{"compound": "C14H20BN", "space_group": "P21/m", "method": "HSE06", "theoretical smallest direct band-gap energy Eg,dir [eV]": 3.62, "theoretical band gap with SOC [eV]": 3.62}
{"compound": "Mg4TaPt5", "space_group": "P4/mmm", "method": "r2SCAN", "cell volume per atom [Å³ per atom]": 15.6}
{"compound": "La6CrGe2Se14", "space_group": "P1", "method": "r²SCAN+rVV10", "m*_DOS (electrons) [m_0]": 2.2, "conduction band effective density of states Nc at 300 K [cm⁻³]": 8.2e+19, "energy separation to the next conduction band of the same spin [eV]": 0.10, "energy distance to the bottom of the conduction band of opposite spin [eV]": 0.07, "hole effective mass [m_0]": 6.9, "m*_DOS,h [m_0]": 4.1}
{"compound": "B6P", "space_group": "R-3m", "method": "r2SCAN", "elastic shear modulus [GPa]": 203, "Young's modulus E [GPa]": 459, "negative ratio of transverse to axial strain": 0.13, "calculated density [g/cm3]": 2.61, "bulk modulus [GPa]": 206, "universal anisotropic index": 0.02, "measured": "shear modulus 205 GPa (polycrystal, derived from nanoindentation modulus and X-ray bulk modulus), Young's modulus 454 GPa (polycrystal, nanoindentation), Poisson's ratio 0.11 (polycrystal, derived from nanoindentation modulus and X-ray bulk modulus), density 2.6 g/cm³ (crystal or theoretical maximum density), bulk modulus 192 GPa (rhombohedral, alpha-boron related, powder, 300 K, synchrotron X-ray diffraction in diamond anvil cell)"}
{"compound": "CaMnGe", "space_group": "P4/nmm", "method": "r²SCAN shifted to the HSE06 gap", "long-wavelength refractive index": 3.96, "high-frequency dielectric constant ε∞": 15.6, "refractive index n (λ = 589 nm)": 4.18, "birefringence in the long-wavelength limit": 0.273, "birefringence at 589 nm": 0.072, "E_onset (direct absorption, α = 1/μm) [eV]": 0.65}
{"compound": "Ho(OH)2Cl", "space_group": "P21/m", "method": "r²SCAN+rVV10", "C44 [GPa]": 37.3, "C55 [GPa]": 15.9, "C66 [GPa]": 59.6, "C15 [GPa]": -17.9, "C25 [GPa]": 9.9, "C35 [GPa]": -8.3}
{"compound": "HgCdGeSe4", "space_group": "I-4", "method": "r²SCAN+rVV10", "n(Ge 4p) per atom summed over filled states": 2.3, "n(Se 4p) per atom summed over filled states": 4.7, "VBM-referenced center of mass of the occupied Se 4p partial DOS [eV]": -2.22}
{"compound": "K2Ag2ZrSe4", "space_group": "C222", "method": "r²SCAN+rVV10", "energy separation ΔE to the next valence band [eV]": 0.35}
{"compound": "Rb4ZnBi2", "space_group": "R-3m", "method": "r²SCAN shifted to the HSE06 gap + SOC", "ordinary refractive index at 589 nm": 2.60, "nc(589 nm)": 3.51}
{"compound": "KHgSnBr5", "space_group": "C2/c", "method": "r²SCAN+rVV10", "cell volume per atom [Å³ per atom]": 35.7}
{"compound": "Hf2Pd9Sb", "space_group": "P4/mmm", "method": "r2SCAN", "Sb quadrupolar coupling magnitude [MHz]": 75.6, "highest nuclear quadrupole resonance frequency of antimony [MHz]": 22.7}
{"compound": "Rb3MnSc3Te8", "space_group": "R-3m", "method": "r²SCAN+rVV10", "Vzz(Rb) [×10²¹ V/m²]": -5.27, "ηQ(Rb)": 0.32, "Rb quadrupolar coupling magnitude [MHz]": 17.0, "highest nuclear quadrupole resonance frequency of rubidium [MHz]": 8.65, "Vzz(Mn) [×10²¹ V/m²]": -0.45, "ηQ(Mn)": 0.00}